Calculated properties

Formula & Space group & System & Functional & Remark & Highest Γ-point phonon frequency [cm-1] & lab value \\
\hline
BeH2 & P3121, No. 152 & - & GGA-PBEsol & without LO-TO splitting & 2039 & - \\
KI & Fm-3m, No. 225 & - & GGA-PBE & without LO-TO splitting & 90 & KI (Fm-3m): highest zone-centre phonon 101 cm⁻¹ (film, far-infrared transmission) \\
2H-SiC & - & at 6 GPa & PET-MAD-S 1.6+D3(BJ) (machine-learned potential) & without LO-TO splitting & 858 & SiC (3-layer polytype, F-43m) at ambient pressure: highest zone-centre phonon 795 cm⁻¹ (Raman) \\
3R-CuAlO2 & - & at 8 GPa & GGA-PBEsol & without LO-TO splitting & 789 & CuAlO2 (rhombohedral delafossite, R-3m) at ambient pressure: highest zone-centre phonon 767.2 cm⁻¹ (Raman spectroscopy) \\
RbLuTe2 & R-3m, No. 166 & - & PET-OMAD-S (machine-learned potential) & without LO-TO splitting & 130 & - \\
Cu2TlS2 & I4/mmm, No. 139 & - & GGA-PBEsol & without LO-TO splitting & 296 & - \\
LaZn & Pm-3m & -1.5% biaxial strain in the (110) plane & PET-OMat-S (machine-learned potential) & without LO-TO splitting & 124 & - \\
Cs2AgBiBr6 & Fm-3m, No. 225 & at 1.5 GPa & GGA-PBEsol & without LO-TO splitting & 192 & Cs2AgBiBr6 (Fm-3m): highest zone-centre phonon 177 cm⁻¹ (by Raman spectroscopy, on a single crystal) \\